Ba2 H6 Ni1 O6 (space group P2₁/c, No. 14) / r2SCAN+U (remark: without LO-TO splitting) / maximum zone-center phonon frequency (no LO-TO splitting): 3732 1/cm
O6 Sc1 Y3 (space group R3̄, No. 148) / BSE on r2SCAN / X-ray linear dichroism (XLD) at the oxygen K edge: 2.25 Mb / BSE core-exciton binding energy of the first O K-edge peak: 1.0 eV
(012)-oriented C2 Hf1 Zr2 surface (space group Fddd, No. 70) / r2SCAN / surface energy σ: 2.24 J m-2
B3 BeS / r2SCAN / average volume per atom: 14.4 Å3/atom
ordered Cd₀.₂Zn₀.₈Te (space group P3m1, No. 156) / HSE06 / theoretical electronic band gap: 1.78 eV
CaNb4O10 (space group P1), temperature: 300 / HSE06 / lattice thermal conductivity (LTC) along the highest-LTC direction, HSE06-BTE, 300 K: 3.57 W/mK / κL,avg (300 K, isotopically pure, BTE, HSE06): 3.21 W/mK / 4ph share of the total scattering rate of heat-carrying phonons at 300 K (HSE06 phonon BTE): 11.6 % / mean free path above which phonons carry half of the heat at 300 K (Boltzmann transport, HSE06): 17.3 nm / lattice thermal conductivity κa at 300 K (Boltzmann transport, HSE06 hybrid functional): 3.40 W/mK / phononic thermal conductivity κph parallel to the crystallographic b axis at 300 K from the BTE at the HSE06 level: 3.53 W/mK
(145̄0)-oriented In6 Sn1 surface (space group R3̄, No. 148) / r2SCAN / work function Φ: 3.91 eV
Ca3 La2 O14 Sb3 (space group C2/m, No. 12) / r2SCAN, with independent particles / imaginary part of the film's refractive index at 193 nm: 0.48 / n_film(193 nm): 2.33 / film thickness required to reach an optical density of 3 at 193 nm: 216 nm
Ca1 O1 S1 Zn1 (space group P6₃mc, No. 186) / r2SCAN / crystal density: 3.69 g/cm^3 / ΔE vs. competing phases: 5 meV atom⁻¹ / atomisation energy per atom: 4.43 eV per atom; vs measured: density = 3.66 g/cm³ (hexagonal, calculated from lattice parameters)
Hf1 N4 Sc3 (space group Cmmm, No. 65) / the Boltzmann equation for a metal (on r2SCAN's electron-phonon coupling, with PBEsol's spin-orbit correction) / r2SCAN electron mean free path at 300 K, including any spin-orbit correction: 17.1 nm / r2SCAN electron-phonon resistivity at 300 K, SOC-corrected where applicable: 10.18 μΩ-cm / r2SCAN resistivity of a square wire of width 8 nm at 300 K, including any spin-orbit correction: 24.9 μΩ-cm / r2SCAN Drude scattering time τ of electrons at 300 K, including any SOC correction: 18.0 fs / resistivity anisotropy ρ_max/ρ_min: 1.03 / electrical resistivity due to phonon scattering at 300 K along the least resistive direction: 10.08 μΩ-cm
Cr1 O3 Sc1 (space group R3c, No. 161) / r2SCAN+U / crystal density: 4.56 g/cm^3 / ΔE vs. competing phases: 39 meV atom⁻¹
Y2NiGe6 (space group Amm2) / r2SCAN / crystal density: 6.49 g/cm^3 / ΔE vs. competing phases: 24 meV atom⁻¹ / atomisation energy per atom: 4.56 eV per atom / DOS at EF: 0.22 per eV per atom
Ag1 Cu1 F4 (space group P2₁/c, No. 14) / r2SCAN+U / heat of formation: -1.59 eV per atom
Ge4 Ni6 Tb1 (space group R3̄m, No. 166) / r2SCAN / incompressibility: 151 GPa
β-Li₂SO₄ (space group P2₁/c, No. 14) / HSE06 (remark: without LO-TO splitting) / maximum zone-center phonon frequency (no LO-TO splitting): 1229 1/cm; vs measured: highest zone-centre phonon = 1194 cm⁻¹ (Raman)
Li2 Mg1 O2 (space group P3̄m1, No. 164) / G₀W₀@r2SCAN, before the exciton / one-shot GW bandgap before subtracting the exciton binding energy: 8.36 eV